When Hf2CN (space group P4/nmm) is calculated with hybrid DFT (HSE06), the calculated band gap is 0.00 eV. We ran SG4 on InGa4P5 (space group R3m) (-2% uniaxial strain along [0001]) and found that its calculated band gap is 1.01 eV. We ran DFT (r2SCAN) on Nb2AuC (space group P63/mmc) and found that its atomic volume is 15.0 Å3/atom. When Hf2ZrIn9 (space group Fmmm) is calculated with DFT (PBEsol), the E_form is -0.20 eV atom⁻¹. When AgNCO (space group P21/m) ((001) plane strained biaxially by +2%) is calculated with PET-MAD-S 1.6+D3(BJ) (machine-learned potential) (remark: without LO-TO splitting), the highest optical phonon frequency at Γ is 2210 1/cm. Measurements on unstrained AgNCO (P21/m) find a highest zone-centre phonon of 2152 cm⁻¹ (powder, FT-IR absorption). We ran HSE06+D3(BJ) on Zr4N4At3Br (space group Fmm2) and found that its effective mass of electrons is 0.42 m_e. We ran DFT-LDA on hexagonal diamond Si (shear strain of +1.5% between the [1-100] and [0001] directions) and found that its frequency of the lowest Γ-point optical mode (negative values denote imaginary frequencies) is 93.92 1/cm. When CdSnS2 (space group R-3m) (in the PbSnS2 lattice) is calculated with DFT (r2SCAN), the average nearest-neighbor distance ⟨d_NN⟩ is 2.931 Å and the average Cd-site bond length (6 nearest neighbors) is 2.883 Å. When Ga2CS (space group I-42d) is calculated with DFT-LDA, the E_form is -0.27 eV atom⁻¹. When Sc2Zn (space group Cmcm) is calculated with r2SCAN+SOC, the E_form is -0.28 eV atom⁻¹. We ran WC on SrMgZnAl (space group F-43m) (at a pressure of 1.5 GPa) and found that its N(E) within ~0.2 eV of E_F is 0.334 states/eV per atom and its average electron speed at the Fermi level is 8.567 10⁵ m/s. We ran HISS on CoCr2SnO6 (space group R3) and found that its atomic volume is 10.3 Å3/atom. When ZrCuNi3Ga (space group R3m) is calculated with DFT (PBEsol), the N(E) within ~0.4 eV of E_F is 0.715 states/eV per atom, the arithmetic mean of the Voigt and Reuss shear moduli is 59.93 GPa, the VRH Young's modulus is 161.8 GPa, the Γ-point frequency of the computational cell's topmost phonon branch is 383.4 1/cm, the ν (Hill average) is 0.350 and the polycrystalline longitudinal sound velocity is 5.474 km/s. We ran rVV10 on Sn2S3Se (space group P-1) and found that its atomic volume is 25.0 Å3/atom. We ran DFT-LDA on Ti6In2CN (space group Fm-3m) and found that its atomic volume is 14.2 Å3/atom. We ran DFT (PBEsol) on Sr3Ga2S6 (space group I4/mmm) and found that its second-order elastic constant C33 is 102.0 GPa, its second-order elastic constant C44 is 12.87 GPa and its ν (Hill average) is 0.397. We ran AM05 on Ba4Hf3ZrO12 (space group P4/mmm) and found that its atomic volume is 14.4 Å3/atom. We ran DFT (r2SCAN) on Na2CaCd2Te4 (space group C2/m) and found that its atomic volume is 32.7 Å3/atom. We ran hybrid DFT (HSE06) on Fe2Zn3 (space group P-3m1) and found that its atomic volume is 15.8 Å3/atom. When SrMgZn2 (space group Amm2) is calculated with DFT (r2SCAN), the E_form is -0.13 eV atom⁻¹. When ReRuRhGe (space group F-43m) is calculated with DFT (r2SCAN), the N(E) within ~0.2 eV of E_F is 1.781 states/eV per atom and the average electron speed at the Fermi level is 1.811 10⁵ m/s. When ScZr4Cd (space group Cmmm) is calculated with PET-MAD-S 1.6 (machine-learned potential), the bulk modulus B is 72 GPa. We ran MACE-MPA-0 (machine-learned potential) on CdGa4P4Se (space group R3m) (+0.5% uniaxial strain along [0001]) and found that its E_strain is 0.200 meV per atom and its σ_uniaxial (tensile > 0) is 0.575 GPa. We ran hybrid DFT (HSE06) on KRb3Ge2As4 (space group Cm) and found that its calculated band gap is 1.57 eV. We ran optPBE-vdW on BaCdGa2Al (space group I-4m2) and found that its E_form is -0.40 eV atom⁻¹. When Ta2Si (space group I4/mcm) (uniaxial strain ∥ [100]: +2.4%) is calculated with OFR2, the N(E) within ~0.2 eV of E_F is 0.540 states/eV per atom, the E_strain is 6.483 meV per atom and the σ_uniaxial (tensile > 0) is 5.649 GPa. When Cu2ZnSnSe2S2 (space group Fmm2) (1 + 1 superlattice) is calculated with DFT (PBEsol), the Γ-point frequency of the computational cell's topmost phonon branch is 308.4 1/cm. We ran DFT (PBEsol) on KBe4Sb3 (space group P4/mmm) and found that its frequency of the lowest Γ-point optical mode (negative values denote imaginary frequencies) is -91.10 1/cm. We ran TM on LaYO2 (space group R-3m) and found that its atomic volume is 20.8 Å3/atom. We ran hybrid DFT (HSE06) on KNaLiAsS4 (space group I-4) and found that its density is 2.335 g cm⁻³, its average nearest-neighbor distance ⟨d_NN⟩ is 2.426 Å, its lattice constant a is 6.823 Å, its cell parameter along the c axis is 8.318 Å, its mean bond length at the Na site for 4-fold coordination is 2.807 Å and its mean bond length at the Li site for 4-fold coordination is 2.466 Å. We ran HSE06+D3(BJ) on Sc2N (space group R-3m) and found that its bulk modulus B is 120 GPa. We ran DFT (PBEsol) on SnPt3Ge2 (space group P6/mmm) (remark: without LO-TO splitting) and found that its highest optical phonon frequency at Γ is 240 1/cm.